Calculated properties

[r²SCAN, from the optical spectrum] Ca2CoGa4Ge2 (I4/mmm): intraband plasma frequency = 3.17 eV
[r²SCAN, from the optical spectrum] LiNiAs (R-3m): intraband plasma frequency = 4.77 eV
[PBEsol, from the optical spectrum] YRu3B2 (P6/mmm), wavelength: 633, thickness: 10: intraband plasma frequency = 4.53 eV
[r²SCAN, from the optical spectrum] ordered Mg0.6Cd0.4 (P4/mbm): intraband plasma frequency = 6.66 eV
[r²SCAN, from the optical spectrum] Ba5Ca3Nb9O27 (R3), wavelength: 633, thickness: 10: intraband plasma frequency = 3.69 eV
[r²SCAN, from the optical spectrum] SrIrB (P-6m2): intraband plasma frequency = 3.32 eV
[r²SCAN, from the optical spectrum] SrCaPd2P2 (P-6m2): intraband plasma frequency = 5.11 eV
[r²SCAN, from the optical spectrum] Ca2CuZn (Amm2): intraband plasma frequency = 4.87 eV
[PBEsol, from the optical spectrum] Li17Nb3Rh2Te8 (P4/nmm), wavelength: 633, thickness: 10: intraband plasma frequency = 1.43 eV
[r²SCAN, from the optical spectrum] iridium ditelluride (IrTe2) (C2/m): intraband plasma frequency = 2.10 eV; vs experiment: IrTe2 (P-3m1): plasma energy 4.84 eV (roughly, in the basal plane, at 300 K, by optical reflectance, on a single crystal)
[r²SCAN+rVV10, from the optical spectrum] NiAs-type titanium monosulfide: intraband plasma frequency = 3.38 eV
[PBEsol, from the optical spectrum] Li3Mg2Pd3Ge3 (P3m1), wavelength: 532, thickness: 10: intraband plasma frequency = 5.92 eV
[r²SCAN, from the optical spectrum] Ba2CaGa6 (P6/mmm): intraband plasma frequency = 2.90 eV
[r²SCAN, from the optical spectrum] SrPd5 (P6/mmm): intraband plasma frequency = 4.65 eV
[r²SCAN, from the optical spectrum] Nb2CN (R-3m): intraband plasma frequency = 6.73 eV
[r²SCAN, from the optical spectrum] Sc2RuOs (Fm-3m): intraband plasma frequency = 7.58 eV